| Compound | Symmetry | Case | experiment | Method | Volume per atom [Å3/atom] |
|---|---|---|---|---|---|
| CdS | R3m | +1.5% biaxial strain in the (0001) plane | unstrained CdS (F-43m): volume 24.81 Å³/atom (diffraction) | DFT (LDA) | 24.4 |
| NbWSSe₃ | P3m1 | - | - | GFN1-xTB (tight binding) | 17.8 |
| intermetallic La₃Sn₂Ga | P-3m1 | - | - | mBEEF | 29.6 |
| intermetallic Ti₂CoAl₃ | R-3m | under 8 GPa | - | DFT-HSE06 | 13.8 |
| Heusler ScPd₂In | - | - | - | HISS | 17.4 |
| OII-HfO₂ | - | uniaxial [010] strain of -1% | unstrained HfO2 (P21/c): volume 11.53 Å³/atom (diffraction) | DFT-PBEsol | 9.7 |
| ZrS₂Br₂ | C2/m | (001) plane strained biaxially by +1% | - | DFT (LDA) | 24.7 |
| InGa₃Te₂S₂ | P3m1 | - | - | HSE06+D3(BJ) | 25.5 |
| tungsten ruthenium silicide WRu₂Si | P4/mmm | - | - | BEEF-vdW | 13.8 |
| MgIn2 | P-62m | - | - | r2SCAN+SOC | 24.3 |
| C40 VSi₂ | P6₂22 | uniaxial [11-20] strain of -2.4% | unstrained VSi2 (P6422): volume 12.82 Å³/atom (diffraction) | OFR2 | 12.2 |
| rubidium chromium sulfide RbCrS₂ | R3m | (10-10) plane strained biaxially by +2% | - | SevenNet-l3i5 (machine-learned potential) | 22.5 |